According to DFT (r2SCAN), a (001) surface slab of hafnia (~8 Å thick, outermost O replaced by Se) has an ionization potential (IP) of 6.10 eV.
According to rSCAN, a free-standing 2D crystal of alpha-germanium selenide (1L nanosheet) has an ionization potential (IP) of 4.66 eV. Experimentally, GeSe (orthorhombic layered, Pnma) has an ionisation energy of 5.48 eV (XPS).
At the DFT (PBE) level, CuPt-ordered In0.5Ga0.5Sb (11-20) (space group R3m, #160) (film 6.8 angstroms in thickness) shows an ionization potential (IP) of 4.61 eV.
At the DFT (PBEsol) level, zinc-blende indium nitride (110) (film 8.8 angstroms in thickness) shows an ionization potential (IP) of 5.28 eV.
At the r2SCAN+rVV10 level, zinc-blende Si0.5Ge0.5 (110) (H-terminated 3.9 Å slab) shows an ionization potential (IP) of 5.16 eV.
At the DFT (PBE) level, rhombohedral ordered Mg0.5Zn0.5O (11-20) (space group R-3m, #166) (film 4.6 angstroms in thickness) shows an ionization potential (IP) of 4.35 eV.
According to DFT (r2SCAN), the (010) surface of Cd3ZnTe4 (space group Cm) (11.3 Å film) has an ionization potential (IP) of 5.55 eV.
According to DFT (PBE), α-cristobalite silica (100) (film 10.1 angstroms in thickness) has an ionization potential (IP) of 6.86 eV. In the lab, SiO2 (amorphous) shows an ionisation energy of 9.4 eV.
According to DFT (PBE), orthorhombic HfMoO5 (100) (space group Pmn21, #31) (film 9.6 angstroms in thickness) has an ionization potential (IP) of 6.95 eV.
At the DFT-LDA level, a sheet of BiSbTe3 (space group Cm) (2 layers) shows an ionization potential (IP) of 5.08 eV.
According to DFT (PBE), monoclinic Ge3STe2 (010) (space group Cm, #8) (film 6.1 angstroms in thickness) has an ionization potential (IP) of 4.64 eV.
At the DFT (PBE) level, the (0001) surface of ilmenite NiTiO3 (space group R-3) (9.0 Å film) (remark: not the ground state) shows an ionization potential (IP) of 7.27 eV.
According to DFT (PBEsol), zinc-blende indium phosphide (110) (space group F-43m, #216) (film 10.5 angstroms in thickness) has an ionization potential (IP) of 5.20 eV. Measurements on it find an ionisation energy of 5.77 eV (single crystal, (110) face, 1x1 surface).
At the DFT (PBEsol) level, hexagonal ordered Ge0.75Si0.25 (10-10) (space group P63mc, #186) (H-terminated 13.7 Å slab) shows an ionization potential (IP) of 4.34 eV.
At the DFT (r2SCAN) level, tetragonal Hg3SeTe2 (100) (space group I-4m2, #119) (film 4.5 angstroms in thickness) shows an ionization potential (IP) of 5.27 eV.
At the HSE06@PBE level, a (0001) surface slab of silicon nitride (~7 Å thick, outermost N replaced by P) shows an ionization potential (IP) of 6.71 eV.
According to DFT (PBE), SOD-magnesium oxide (001) (film 6.6 angstroms in thickness) has an ionization potential (IP) of 4.23 eV. As measured, MgO (Fm-3m) has an ionisation energy of 6.7 eV (MIES).
According to DFT (PBEsol), a sheet of In2Ga4Se3S3 (remark: doubtful) has an ionization potential (IP) of 6.05 eV.
According to r2SCAN+rVV10, a free-standing 2D crystal of rhombohedral GeBi2S2Te2 (space group R3m, #160) (N = 2 layers) (remark: doubtful) has an ionization potential (IP) of 5.39 eV.
At the MS2 level, the (110) surface of zinc-blende GaP (space group F-43m) (9.6 Å film) shows an ionization potential (IP) of 5.59 eV. When it is measured, the ionisation energy is 5.95 eV ((110) face).
At the DFT (PBEsol) level, trigonal ordered Sc0.5Al0.5N (11-20) (space group P3m1, #156) (film 5.0 angstroms in thickness) shows an ionization potential (IP) of 4.31 eV.
According to HSE06@PBE, the (11-20) surface of Cd2SSe (space group P3m1) (6.3 Å film) has an ionization potential (IP) of 6.53 eV.
According to DFT (PBE), rhombohedral ordered GaP0.25As0.75 (11-20) (space group R3m, #160) (film 10.1 angstroms in thickness) has an ionization potential (IP) of 5.00 eV.
At the PBE+D3(BJ) level, a free-standing 2D crystal of trigonal ordered Ga0.5Al0.5Te (space group P3m1, #156) (1L nanosheet) (remark: doubtful) shows an ionization potential (IP) of 5.12 eV.
According to DFT (PBEsol), trigonal ordered Sc0.5Ga0.5N (11-20) (space group P3m1, #156) (film 6.7 angstroms in thickness) has an ionization potential (IP) of 4.50 eV.
At the rev-vdW-DF2 level, the (001) surface of β-Ga2O3 (space group C2/m) (16.8 Å film) shows an ionization potential (IP) of 7.02 eV.
According to DFT (PBEsol), hexagonal lanthanum scandate (10-10) (space group P63/mmc, #194) (film 6.5 angstroms in thickness) has an ionization potential (IP) of 5.65 eV.
At the DFT (PBEsol) level, trigonal Sn2PbSeTe2 (11-20) (space group P3m1, #156) (film 4.4 angstroms in thickness) shows an ionization potential (IP) of 4.64 eV.
At the DFT (PBEsol) level, a free-standing 2D crystal of germanium monosulfide shows an ionization potential (IP) of 5.01 eV.
According to DFT (PBEsol), rhombohedral ordered In0.5Al0.5As0.5Sb0.5 (11-20) (space group R3m, #160) (film 6.5 angstroms in thickness) has an ionization potential (IP) of 4.98 eV.
According to PBE+D3(BJ), a sheet of γ-GaSe (space group R3m) (2 layers) has an ionization potential (IP) of 5.44 eV. In the lab, GaSe (P-6m2) shows an ionisation energy of 5.4 eV (ultraviolet photoemission in ultrahigh vacuum).
According to DFT (r2SCAN), a free-standing 2D crystal of W3Se4S2 has an ionization potential (IP) of 5.48 eV.